GaAlN2 (space group P3m1) was studied in GGA-PBEsol, where its lattice constant a equals 3.147 Å, its lattice constant c equals 15.28 Å, its density equals 4.743 g/cm³ and its mean distance to the nearest neighbour equals 1.910 Å. tetragonal Li4SrSe2I2 (space group No. 123) was studied in GGA-PBE, where its hole mass (harmonic mean over directions) equals 0.690 m_e. tetragonal AgLiSe (space group No. 123) was studied in GGA-PBE, where its volume equals 24 Å³ per atom. Within GGA-PBE, MnFePtNi (space group Pmmm) (+1.5% biaxial strain in the (001) plane, other dimensions held) is found to have a mean distance to the nearest neighbour of 2.653 Å, a shortest distance from Ni to its first shell of neighbours of 2.653 Å and a longest distance from Ni to its first shell of neighbours of 2.696 Å. Within SevenNet-0 (machine-learned potential), tetragonal Ca2TiNbO6 (space group No. 123) is found to have a lowest optical phonon at the zone centre (negative if imaginary) of -96.69 cm⁻¹. hexagonal diamond Si (space group P63/mmc) was studied in revPBE, where its volume equals 21 Å³ per atom. When Si (Fd-3m) is measured, the volume is 20.02 Å³/atom (300 K, diffraction). Mg2ZrTiO6 (space group P4mm) was studied in GGA-PBE (remark: doubtful: it includes the strain energy of another functional's geometry), where its formation energy equals -2.8 eV per atom. AuAg3 (space group Cmmm) (+1.5% uniaxial strain along [001]) was studied in EAM (force field), where its energy relative to the unstrained cell equals 1.097 meV/atom and its uniaxial stress, positive in tension equals 1.331 GPa. rhombohedral ordered ZrCoAs0.5Sb0.5 (space group No. 160) was studied in PET-OMat-S (machine-learned potential), where its bulk modulus equals 128 GPa. Within GGA-PBEsol, greenockite (CdS) is found to have a mean electron effective mass of 0.12 electron masses. Measurements on it find an electron mass of 0.2 m_e (0 K). RuCoCu4Al6 (space group P2/m) (at 4.5 GPa) was studied in MACE-MPA-0 (machine-learned potential), where its volume equals 13 Å³ per atom. cubic PbTaSbO6 (space group No. 216) was studied in GGA-PBEsol, where its mean electron effective mass equals 0.35 electron masses. tetragonal Mn6GaGe (space group No. 123) was studied in PET-OMat-S (machine-learned potential), where its lowest optical phonon at the zone centre (negative if imaginary) equals 128.6 cm⁻¹. triclinic AsNbO4 (space group No. 2) was studied in r²SCAN, where its lattice constant a equals 5.440 Å, its lattice constant b equals 7.594 Å, its lattice constant c equals 8.224 Å, its density equals 4.652 g/cm³ and its mean distance to the nearest neighbour equals 1.811 Å. Within rVV10, Pb2CoHgO4 (space group P4/mmm) is found to have a net magnetic moment of 0.2 μB per atom. orthorhombic MnFePtNi5 (space group No. 71) was studied in GGA-PBE, where its net magnetic moment equals 1.2 μB per atom. tetragonal YNi2B2C (space group No. 139) was studied in r²SCAN, where its density of states within about 0.2 eV of the Fermi level equals 0.482 states/eV per atom. Within GGA-PBEsol, tetragonal Ba2CuTeO6 (space group No. 139) (+1% biaxial strain parallel to (110)) is found to have a net magnetic moment of 0.1 μB per atom. Within WC, Tl5Cl4I (space group P4/mmm) is found to have a calculated band gap of 2.1 eV. ZnHgTe2 (space group P-4m2) (+1.5% biaxial strain in the (001) plane) was studied in LDA, where its energy relative to the unstrained cell equals 2.095 meV/atom and its mean in-plane stress, positive in tension equals 0.721 GPa. Within GGA-PBE, trigonal MgSnN2 (space group No. 156) (remark: doubtful) is found to have an elastic constant C44 of 48.58 GPa, a Poisson's ratio (Hill average) of 0.287, a longitudinal speed of sound in a polycrystal of 6.197 km/s, a transverse speed of sound in a polycrystal of 3.387 km/s and an elastic Debye temperature of 461.1 K. rock-salt PbTe (space group Fm-3m) was studied in r2SCAN+rVV10, where its volume equals 34 Å³ per atom. When it is measured, the volume is 29.18 Å³/atom (diffraction). An isolated sheet of BN was studied in GGA-PBE, where its hole mass (harmonic mean over directions) equals 0.646 m_e. Within GGA-PBE, monoclinic ordered Sc0.5In0.5N (space group No. 8) ([010] axis strained uniaxially by -0.75%) is found to have a volume of 12 Å³ per atom.